Task: estimate the OFR2 result for W2NbMo5 (space group C2/m).
Answer: density of states within about 0.2 eV of the Fermi level 0.528 states/eV per atom

Q: What does HSE give for CaZnLaAg (space group P4mm)?
A: The density of states within about 0.2 eV of the Fermi level is 0.559 states/eV per atom.

Task: estimate the GGA-PBEsol result for CsSrBiBr6 (space group P312) (-0.8% biaxial strain in the (11-20) plane).
Answer: calculated smallest direct gap 3.607 eV

Task: estimate the DFT-LDA result for AlIn3Te8 (space group #8).
Answer: density of states within about 0.4 eV of the Fermi level 0.272 states/eV per atom

Task: estimate the r²SCAN result for AgAl2O3Cl (space group #8).
Answer: formation energy -2.3 eV per atom

Q: What does r²SCAN give for CsRbCaCl4 (space group #107)?
A: The hole mass (harmonic mean over directions) is 2.983 m_e.

Q: What does DFT-LDA give for CaPtCuGe2 (space group #119)?
A: The density of states within about 0.2 eV of the Fermi level is 0.461 states/eV per atom.

Q: What does vdW-DF-cx give for MoW3N4 (space group Amm2)?
A: The density of states within about 0.2 eV of the Fermi level is 0.501 states/eV per atom.

Q: What does GGA-PBEsol give for K2SnBr4 (space group #12)?
A: The bulk modulus is 14 GPa.

Task: estimate the SevenNet-l3i5 (machine-learned potential) result for MgCu2SiSe3Te (space group #8).
Answer: formation energy -0.5 eV per atom

Task: estimate the HSE result for Li2LaBiTe4 (space group #10).
Answer: calculated smallest direct gap 1.985 eV

Task: estimate the r²SCAN result for Rh3CuTi4 (space group #123).
Answer: formation energy -0.6 eV per atom

Task: estimate the HSE result for Ti3Ru4Ta (space group #47).
Answer: calculated band gap 0.0 eV

Q: What does GGA-PBEsol give for ScYAl2N4 (space group #10) (remark: without LO-TO splitting)?
A: The highest zone-center phonon is 680 cm⁻¹.

Q: What does BEEF-vdW give for HfSn2Se6 (space group #148) (+2.4% [11-20] uniaxial strain)?
A: The volume is 30 Å³ per atom.

Q: What does r²SCAN give for CsO4Br (space group #216) (remark: doubtful: two programs disagree under PBEsol)?
A: The formation energy is -0.5 eV per atom.

Q: What does r²SCAN give for RbMg4P2Bi (space group #166)?
A: The density is 3.485 g/cm³, the mean distance to the nearest neighbour is 2.701 Å, the lattice constant a is 4.462 Å, the lattice constant c is 37.60 Å and the mean distance from the Mg site to its first shell of neighbours is 2.578 Å.

Task: estimate the vdW-DF3-opt1 result for Ir4P4TeSe3 (space group R3) (on the lattice of Ir4As4TeSe3).
Answer: calculated smallest direct gap 1.476 eV

Task: estimate the HSE result for Mg3ZrTi2Pd6 (space group #71).
Answer: formation energy -0.7 eV per atom

Task: estimate the GGA-PBEsol result for In2Al2As3Sb (space group R3m).
Answer: lowest optical phonon at the zone centre (negative if imaginary) 28.88 cm⁻¹

Q: What does GGA-PBEsol give for CuGeP2 (space group I-42d)?
A: The elastic constant C33 is 125.4 GPa, the elastic constant C44 is 29.93 GPa and the Poisson's ratio (Hill average) is 0.402.

Q: What does HSE give for BaSrTe2 (space group #123) (+2% [001] uniaxial strain)?
A: The calculated band gap is 2.4 eV.

Task: estimate the GGA-PBEsol result for CsCaCuSe2 (space group #67).
Answer: formation energy -1.1 eV per atom

Q: What does r²SCAN give for Zr4RuCu (space group Cmmm)?
A: The volume is 19 Å³ per atom.

Experimentally, TaB2 (P6/mmm) has a Debye temperature of 452 K (calorimetric, low temperature, acoustic modes only convention, low-temperature heat capacity).
Q: What does HSE give for TaB2 (space group Pmmn)?
A: The elastic Debye temperature is 594.3 K.

Q: What does SevenNet-0+D3(BJ) (machine-learned potential) give for ZnBi2Te (space group #160)?
A: The formation energy is -0.1 eV per atom.

Q: What does TM give for FeTaF6 (space group Fm-3m) (+1% uniaxial strain along [001])?
A: The density of states within about 0.2 eV of the Fermi level is 0.574 states/eV per atom, the spin polarisation near the Fermi level is -100 % and the largest spin moment on one atom is 3.445 μB.

Task: estimate the vdW-DF3-opt2 result for monoclinic Nb6C5 (space group C2/m).
Answer: formation energy -0.7 eV per atom

Q: What does HSE12s give for BaAu2Sn2 (space group I4/mmm)?
A: The bulk modulus is 61 GPa.

Task: estimate the DFT-LDA result for LuSb2O4Cl (space group #123).
Answer: volume 14 Å³ per atom

Task: estimate the GGA-PBEsol result for Ba2MnCo3Sb4 (space group #21).
Answer: volume 22 Å³ per atom

As measured, CsI3 (Pnma) has a band gap of 1.79 eV (single crystal).
Task: estimate the HSE result for CsI3 (space group #166).
Answer: calculated band gap 2.7 eV